Q: What does r2SCAN+rVV10 give for CaBiO₂I (space group Amm2)?
A: The volume is 22 Å³ per atom.

Task: estimate the r²SCAN result for NaAgMoO₄ (space group I2₁2₁2₁).
Answer: energy of formation -1.7 eV per atom

Q: What does r2SCAN+U give for BaVO3 (space group P4mm)?
A: The energy of formation is -2.9 eV per atom.

Q: What does r2SCAN+rVV10 give for Zr₂TaTe₂ (space group I4/mmm)?
A: The density is 8.47 g/cm³, the energy above competing phases is 144 meV/atom, the cohesive energy is 5.78 eV/atom and the states at Fermi level is 0.43 per eV per atom.

Q: What does r²SCAN give for BaCdSn (space group P6₃/mmc)?
A: The volume is 34 Å³ per atom.

Task: estimate the r²SCAN result for SrFe₂Se₄ (space group I4̄).
Answer: net moment 0.0 μB per atom

Task: estimate the PBE result for TlCaBr₃ (space group Cmcm).
Answer: calculated band gap 3.8 eV

Task: estimate the r²SCAN result for BaAgP (space group P63/mmc).
Answer: density 5.84 g/cm³, energy above competing phases -64 meV/atom and cohesive energy 3.65 eV/atom

Task: estimate the r²SCAN result for LiLaSiH (space group P4/nmm).
Answer: net moment 0.0 μB per atom

Q: What does r2SCAN+rVV10 give for TaBrCl₄ (space group Pmmn)?
A: The energy of formation is -1.5 eV per atom.

Q: What does r²SCAN give for RbClO₄ (space group Cmcm)?
A: The energy of formation is -0.7 eV per atom.
Experimentally, RbClO4 (Pnma) has a formation enthalpy of -437.19 kJ/mol (298 K).

Q: What does HSE06 give for beta-GaSe (space group P6₃/mmc)?
A: The calculated band gap is 1.9 eV.
Experimentally, it has a band gap of 2.0 eV.

Task: estimate the PBEsol+DMFT at 600 K with a fixed double counting, paramagnetic result for CsCo₂AsTe (space group I4mm) (double counting: fixed, kelvin: 600).
Answer: paramagnet's gap by DMFT 0.0 eV, mass enhancement by DMFT 1.8, electronic heat capacity coefficient γ by DMFT, per formula unit 22.5 mJ/(mol K²), paramagnet's largest lasting local moment along one axis by DMFT 0.6 μB and largest instantaneous local moment along one axis by DMFT 1.59 μB

Task: estimate the r²SCAN result for YScGe (space group P6̄2m).
Answer: density 4.95 g/cm³, energy above competing phases -33 meV/atom, cohesive energy 4.86 eV/atom and states at Fermi level 0.36 per eV per atom

Q: What does HSE06 give for tetragonal Cu₃AsS₄?
A: The calculated band gap is 0.7 eV.
In experiments on Cu3AsS4 (I-42m), the band gap is 1.2 eV.

Task: estimate the DD-r2SCANH with spin-orbit coupling result for NaBiF₄ (space group P3).
Answer: calculated band gap 7.3 eV